Calculated properties

compound  space group  method  result  experimental value
LaCu3Cr4O12  Im-3  r2SCAN  theoretical E$_{g}$ (direct) 0.50 eV  -
rhombohedral Sb$_{2}$Se$_{2}$S  R$\bar{3}$m  HSE06  theoretical E$_{g}$ (direct) 0.31 eV  Sb2Se2S (alloy, Pnma): band gap = 1.25 eV (nanostructure, optical absorption)
orthorhombic MgSnN$_{2}$ (magnesium tin nitride)  Pmc2$_{1}$  HSE06  theoretical E$_{g}$ (direct) 2.17 eV; density ρ 5.15 g/cc; decomposition energy ΔE$_{d}$ (compound minus competing phases) -30 meV/atom  MgSnN2 (alloy, Fm-3m): band gap = 2.3 eV
Cs3Sb2I9  P-3m1  HSE06  theoretical E$_{g}$ (direct) 1.87 eV  -
trigonal WZnTe$_{2}$Cl$_{2}$  P3m1  HSE06  theoretical E$_{g}$ (direct) 1.45 eV  -
monoclinic Mn$_{2}$O$_{4}$H  P2$_{1}$/m  r2SCAN+rVV10  theoretical E$_{g}$ (direct) 0.94 eV  -
SbI3Br2Cl6  P-1  HSE06  theoretical E$_{g}$ (direct) 2.17 eV  -
monoclinic LuRbI$_{4}$  P2/c  HSEsol  theoretical E$_{g}$ (direct) 4.42 eV; density ρ 4.47 g/cc; decomposition energy ΔE$_{d}$ (compound minus competing phases) 44 meV/atom  -
orthorhombic Mn$_{3}$CrBaAs$_{3}$  Cmme  r2SCAN  theoretical E$_{g}$ (direct) 0.30 eV  -
orthorhombic BaSiO$_{4}$H$_{2}$  Fdd2  HSE06  theoretical E$_{g}$ (direct) 6.75 eV  -
orthorhombic HgLu$_{2}$F$_{8}$  Cmcm  HSE06  theoretical E$_{g}$ (direct) 4.44 eV; theoretical fundamental gap including spin–orbit effects 3.99 eV; density ρ 6.32 g/cc; decomposition energy ΔE$_{d}$ (compound minus competing phases) 41 meV/atom  -
La2MgFeO6  P21/c  r2SCAN+U  theoretical E$_{g}$ (direct) 0.96 eV  -
orthorhombic PtRb$_{2}$As$_{2}$  Pnma  HSE06  theoretical E$_{g}$ (direct) 2.04 eV  -
orthorhombic Hf$_{3}$O$_{4}$F$_{4}$  Cmmm  HSE06  theoretical E$_{g}$ (direct) 6.18 eV  -
orthorhombic TaI$_{2}$Cl$_{2}$  Immm  HSE06  theoretical E$_{g}$ (direct) 0.74 eV  -
monoclinic MgNaCsO$_{2}$  C2/c  HSE06  theoretical E$_{g}$ (direct) 4.74 eV  -